- ScRh6Ga5 [Cmmm]: optB88-vdW calculated electronic band gap 0.0 eV
- (001)-oriented RuMgO₄ surface [P2/c], thickness t = 10.1 Å: HSE03 IP 6.6 eV
- Pt₃MnO₈ [R-3m]: LDA (remark: not the ground state) total magnetic moment per atom 0.2 μB per atom
- RbCuMnTeS [C2221]: PBEsol (remark: not the ground state) maximum local spin moment 4.064 μB, ΔH_mix relative to RbCuMnTe₂ (I-4m2) and RbCuMnS₂ (I-4m2) 21.18 meV/atom
- Rh₂WMg [P4/mmm]: PBEsol bulk modulus 180 GPa
- Zn₈S₅Se₃ [R3m], neutral vacancy on the zinc sublattice (site 8 of 8), supercell size: 48 atoms, reference: pure elements: PBEsol energy of formation 3.8 eV
- SnAl₂CdO₆ [R3], neutral vacancy on the aluminum sublattice (site 1 of 2), supercell of 40 atoms: r2SCAN net spin magnetization integrated over the cell 3 μB, maximum local spin moment 0.511 μB
- GaN, gold substituting for gallium, doped with 5.56% gold: PBEsol+SOC net spin magnetization integrated over the cell 1.928 μB, maximum local spin moment 0.519 μB, magnitude of the largest atomic orbital magnetic moment 0.139 μB
- Sn₂Gd [Cmcm]: MACE-MPA-0 (machine-learned potential) V/N 27 Å³ per atom
- HfTeSe₄ [P2/m], atomically thin sheet, layer count 2: r2SCAN+D3(BJ) (remark: doubtful) reciprocal of the direction-averaged inverse hole effective mass 0.403 mₑ
- Sr4RhAg [C2/c], (110) surface, 14.3 Å film: HSE06 density of states within about 0.2 eV of the Fermi energy 0.567 states/eV per atom
- Pd₈Te, (110)-cut slab, slab thickness of about 12 Å: r2SCAN workfunction 4.9 eV
- GdKS₂ [R-3m], neutral vacancy on the gadolinium sublattice, supercell of 28 atoms: HSE06 calculated maximum gap around the Fermi energy 2.754 eV, net spin magnetization integrated over the cell 39 μB, maximum local spin moment 7.016 μB; vs measured: GdKS2 (R-3m): band gap = 3.76 eV (doped, band edge in photoluminescence excitation)
- AuSbS₂ [P-1], cadmium substituting for antimony, 1 out of 8: PBEsol cell length a 4.072 Å, lattice constant b 9.397 Å, c 10.94 Å, ⟨dNN⟩ (dopant site, 3-fold coordination) 2.573 Å, volumetric strain based on volume per atom -0.377 %
- (100)-oriented Ni₂MgP₂ surface [I4/mmm], thickness t = 7.6 Å: LDA (remark: doubtful: it includes the strain energy of another functional's geometry) γ_surf 1.3 J m-2
- (110)-oriented Al₂RhRu surface [Fm-3m], thickness t = 8.4 Å: HSEsol workfunction 4.8 eV